First-principles data

Formula, Space group, Case, measured, Method, Remark, Result
Ni6SnSb, P-6m2, 1 + 1 superlattice, -, r²SCAN, -, crystallographic density D_x 9.796 g/cc; ⟨d_NN⟩ 2.552 Å; cell parameter a 5.237 Å; c 4.230 Å; mean nearest-neighbour (NN) distance of tin for a coordination number of 12 2.626 Å; mean nearest-neighbour (NN) distance of antimony for a coordination number of 12 2.622 Å
NiGe2 (nickel digermanide), Fm-3m, -, -, HSE06, -, K_0 121 GPa
Cu2AlGaTe4 (copper aluminum gallium telluride), Pc, 2/2 SL, -, PET-MAD-S 1.6 (machine-learned potential), -, VRH shear modulus G 23.25 GPa; Young's modulus (Voigt–Reuss–Hill average) 60.66 GPa; Poisson's ratio (Hill) 0.304; longitudinal wave speed c_L in a polycrystal 3.857 km/s; transverse acoustic velocity v_T in polycrystalline form 2.046 km/s; Debye temperature from elastic constants 225.7 K
CdHgRu4P2 (cadmium mercury ruthenium phosphide), Amm2, 1/1 SL, -, PET-OMat-S (machine-learned potential), -, Debye temperature from elastic constants 272.2 K
CrInFBr2, P4/mmm, -, -, CHGNet 0.3.0 (machine-learned potential), -, cell volume per atom 25.6 Å^3/atom
IrGe, Pnma, -, -, AM05, -, "near-Fermi-level density of states (DOS, window half-width ≈ 0.4 eV) 0.513 states/eV per atom"
Ag2AlGaS4, I-4, 1 + 1 superlattice, -, PBEsol, -, cell volume per atom 21.0 Å^3/atom
ZrRh, Cmmm, -, "ZrRh (phase not stated): band gap 0 eV (a metal, no gap)", r²SCAN, -, calculated energy gap 0.00 eV
intermetallic Ir4Rh, I4/m, -, -, MS-B86bl, doubtful: it includes the strain energy of another functional's geometry, E_form 0.00 eV atom⁻¹
orthorhombic copper germanium selenide, Imm2, -, "Cu2GeSe3 (Cc): volume 21.48 Å³/atom (293 K, diffraction)", PET-OMAD-S (machine-learned potential), -, cell volume per atom 21.1 Å^3/atom
Cd2Ag2RbCsSe4, P-4m2, 2/2 SL, -, HSE06, -, E_form -0.80 eV atom⁻¹
RhSbS, P2_13, -, -, r²SCAN, -, E_form -0.69 eV atom⁻¹
intermetallic Cu3Ag3Al2, P2_1/m, 2/2 SL, -, PBEsol, -, E_form -0.09 eV atom⁻¹
CrSCl (chromium thiochloride), -, "freestanding sheet, 2L, parallel orientation, Cl eclipsing Cl", -, HISS, -, magnetization M 1.00 Bohr magnetons per atom
HfCrCN, I-4m2, 1/1 SL, -, r2SCAN+rVV10, -, magnetization M 0.67 Bohr magnetons per atom
Sc2TaNbN4 (scandium tantalum niobium nitride), P3m1, 3/3 SL, -, PBEsol, -, E_form -1.74 eV atom⁻¹
HgCdS2 (mercury cadmium sulfide), Cm, -, -, PET-MAD-S 1.6 (machine-learned potential), -, cell volume per atom 25.8 Å^3/atom
Ta2GaC (tantalum gallium carbide), R3m, -, -, PBEsol, -, "near-Fermi-level density of states (DOS, window half-width ≈ 0.4 eV) 0.312 states/eV per atom"
Na2TiAlTe4 (sodium titanium aluminum telluride), P-3m1, 2/2 SL, -, vdW-DF2, -, magnetization M 0.12 Bohr magnetons per atom
LaCeAu2Sb2Bi2, Pmm2, 1 + 1 superlattice, -, MACE-MPA-0 (machine-learned potential), -, Debye temperature from elastic constants 180.6 K
MgCoPtSi2 (magnesium cobalt platinum silicide), C2/m, 1/1 SL, -, M06-SX, -, calculated energy gap 0.00 eV
Pt2Pd2SiGe, P3m1, 1/1 SL, -, LDA, -, "near-Fermi-level density of states (DOS, window half-width ≈ 0.4 eV) 0.311 states/eV per atom"
Pd3Cd, P63/mmc, -, -, HSE06, -, E_form -0.39 eV atom⁻¹
Hf6FeSe2 (hafnium iron selenide), P-62m, -, -, MACE-MPA-0 (machine-learned potential), -, E_form -0.57 eV atom⁻¹
intermetallic Sc2Fe2CoAl, C2/m, -, -, PBEsol, -, magnetization M 0.54 Bohr magnetons per atom
Nb2AsP, Cm, -, -, PET-MAD-S 1.6 (machine-learned potential), -, K_0 162 GPa
ScInTe2 (scandium indium telluride), R3m, -, -, LDA, -, "near-Fermi-level density of states (DOS, window half-width ≈ 0.4 eV) 0.246 states/eV per atom"
intermetallic Ti2RhAu3, P4mm, -, -, r²SCAN, -, E_form -0.56 eV atom⁻¹
ZnCdAs4 (zinc cadmium arsenide), F222, 1/1 SL, -, OFR2, -, electron band mass 0.10 m_0
intermetallic Y2AuPb, P2_1/m, -, -, PBEsol, -, E_form -0.73 eV atom⁻¹
A15 PtTi3, -, -, -, r2SCAN+rVV10, doubtful: it includes the strain energy of another functional's geometry, E_form -0.70 eV atom⁻¹
intermetallic AuAlSn, P4_2/mmc, 1/1 SL, -, WC, -, E_form -0.16 eV atom⁻¹